Simulation summary

Cd6S5Se (P-4m2) was studied in PBE+D3(BJ) (remark: without LO-TO splitting), where its top optical phonon equals 290 cm⁻¹.
YAlO3 (R-3c) ((0001) plane strained biaxially by +2.25%, remaining dimensions unchanged) was studied in PBEsol (remark: without LO-TO splitting), where its top optical phonon equals 709 cm⁻¹.
Within PBE+D3, ZnO (+1.5% uniaxial deformation along [11-20]) (remark: without LO-TO splitting) is found to have a top optical phonon of 521 cm⁻¹. Experimentally, ZnO (P63mc) has a highest zone-centre phonon of 552 cm⁻¹ (the silent B1 mode, at 10 K, by inelastic neutron scattering, on a single crystal).
TiN (+1.5% equibiaxial strain in (001)) was studied in PBE+D3(BJ)-ATM (remark: without LO-TO splitting), where its top optical phonon equals 545 cm⁻¹.